Within HSE06@PBE, tetragonal AlGaN2 [P4/mmm, No. 123] (ε_[001] = -3%, uniaxial) is found to have a theoretical lowest direct band-gap energy E_dir of 3.239 eV. Within HSE06@PBE, alpha-quartz SiO2 [P3121] (+1.2% uniaxial strain along [0001]) is found to have a theoretical lowest direct band-gap energy E_dir of 7.937 eV. In experiments on unstrained SiO2 (P42/mnm), the optical gap is 8.75 eV (single crystal, 290 K, optical absorption threshold). Within GW (G₀W₀@LDA), tetragonal BiKMg [P4/nmm, No. 129] is found to have a theoretical lowest direct band-gap energy E_dir of 0.753 eV. As measured, it has a band gap of 0.02 eV (single crystal, 5.2 K, scanning tunnelling spectroscopy). rutile O2Sn [P42/mnm, No. 136] was studied in HSE, where its theoretical lowest direct band-gap energy E_dir equals 2.629 eV. As measured, it has a band gap of 3.6 eV (tetragonal). zinc-blende AsGa [F-43m, No. 216] (ε_[110] = -1.5%, uniaxial) was studied in GW (G₀W₀@PBEsol), where its theoretical lowest direct band-gap energy E_dir equals 1.282 eV. Measurements on unstrained AsGa (zincblende, F-43m) find a band gap of 1.42 eV (297 K, earlier measurement quoted from literature). B1 MgO (-3.6% (111) biaxial strain, out-of-plane dimension fixed) was studied in GGA-PBE, where its theoretical lowest direct band-gap energy E_dir equals 4.785 eV. As measured, unstrained MgO (Fm-3m) has a band gap of 7.83 eV. Within GW (G₀W₀@PBE), cubic K2Te [Fm-3m, No. 225] (1.5 GPa) is found to have a theoretical lowest direct band-gap energy E_dir of 4.035 eV. Within GFN1-xTB (tight binding), rock-salt CSi [Fm-3m, No. 225] is found to have a theoretical lowest direct band-gap energy E_dir of 6.025 eV. Measurements on CSi (3C, F-43m) find a smallest direct gap of 5.8 eV (X5v-X1c critical point transition, assigned with band calculation, reflectivity). Within GW (G₀W₀@PBE), trigonal BeCdTe3Zn [P3m1, No. 156] is found to have a theoretical lowest direct band-gap energy E_dir of 2.122 eV. B3 BeSe was studied in GGA-PBEsol, where its theoretical lowest direct band-gap energy E_dir equals 4.264 eV. In experiments on it, the smallest direct gap is 5.5 eV (zincblende, direct gap at zone centre). Within HSE, trigonal GaInN2 [P3m1, No. 156] is found to have a theoretical lowest direct band-gap energy E_dir of 1.454 eV. In the lab, In0.5Ga0.5N (alloy, wurtzite, P63mc) shows a band gap of 1.75 eV (film, 295 K, optical absorption). Within LDA, orthorhombic S2Si is found to have a theoretical lowest direct band-gap energy E_dir of 2.683 eV.